Computed values

Within TASK, Zr3Pt4As4 (I-42m) is found to have a calculated E_gap of 0.89 eV. YbCu2 (Fd-3m) was studied in TPSS, where its electronic density of states near the Fermi level (within about 0.2 eV) equals 0.670 states/eV per atom. Within SevenNet-0 (machine-learned potential), In4SiO8 (C2/m) is found to have a volume of 13.7 Å3/atom. Ti4CoHg (P4/mmm) was studied in mBEEF, where its ΔHf equals -0.27 eV per atom. In experiments on unstrained VPt3 (Pm-3m), the saturation moment per atom is 0.025 μB (4.2 K, high-field magnetization to 150 kOe). Within WC, VPt3 (Pm-3m) (+3% biaxial strain in the (001) plane) is found to have a total magnetic moment per atom of 0.32 Bohr magnetons per atom. Within r2SCAN meta-GGA, AgHgSI (Pmma) (biaxial ε∥ = +1.6%, (001) plane) is found to have an E_strained − E_unstrained of 1.113 meV/atom and an avg. in-plane stress (+ = tension) of 0.402 GPa. ZrIrCuAl (F-43m) was studied in r2SCAN meta-GGA, where its electronic density of states near the Fermi level (within about 0.4 eV) equals 0.585 states/eV per atom. Within MEAM (force field), Co7Ni2 (P-31m) (remark: without LO-TO splitting) is found to have a top zone-centre optical mode of 300 cm-1.